DFT results

We ran r2SCAN on Cd1 Cr1 Pt2 in P4/mmm and found that its cell volume per atom is 16 Å^3/atom. When Cu1 O6 Si2 Zn1 in R3 is calculated with PBEsol, the cell volume per atom is 9 Å^3/atom. When Se4 Sr5 Te1 in I4/m is calculated with r2SCAN+rVV10, the cell volume per atom is 32 Å^3/atom. Experimentally, unstrained In4 Te3 (Pnnm) has a volume of 31.62 Å³/atom (diffraction). We ran PBEsol on In4 Te3 in Pnnm (biaxially strained by -4.5% in the (100) plane) and found that its cell volume per atom is 29 Å^3/atom. We ran AM05 on Co1 Sn4 in P4/nbm and found that its cell volume per atom is 22 Å^3/atom. When F6 Ge1 K1 Rb1 in P312 is calculated with PET-MAD-S 1.6 (machine-learned potential), the cell volume per atom is 19 Å^3/atom. When Ag1 Co7 Ta4 in R-3m (ε_[1-100] = -3%, uniaxial) is calculated with r2SCAN, the cell volume per atom is 13 Å^3/atom. When Cs1 Ge1 N1 in P4/nmm is calculated with PBEsol, the cell volume per atom is 31 Å^3/atom. We ran PBEsol on Bi6 In2 N1 in Fm-3m and found that its cell volume per atom is 26 Å^3/atom. When Au1 In1 in P2<sub>1</sub>/m is calculated with r2SCAN, the cell volume per atom is 21 Å^3/atom. When Br4 Cu1 In1 in I-4 is calculated with r2SCAN (remark: doubtful: two programs disagree under PBEsol), the cell volume per atom is 32 Å^3/atom. We ran LDA on WCd6 in Fm-3m and found that its cell volume per atom is 20 Å^3/atom.